HSE06@PBE run on As1 B1 in P-6m2, sheet, N = 4 layers finished: computed smallest direct gap = 1.013 eV [expt.: bulk As1 B1 (zinc blende, F-43m): smallest direct gap = 4.12 eV (300 K, spectroscopic ellipsometry)]